We ran GGA-PBEsol on rhombohedral ScCl₃ in R-3, #148 and found that its lattice constant a is 6.360 Å and its lattice constant c is 18.847 Å. As measured, it has a = 6.38, c = 17.79 Å (hexagonal).
When Mn2O3 in Pbca is calculated with HSEsol, the lattice constant a is 9.324 Å, the lattice constant b is 9.376 Å and the lattice constant c is 9.282 Å. Experiment gives it a = 9.412, b = 9.418, c = 9.423 Å (diffraction, on the paper's own axes).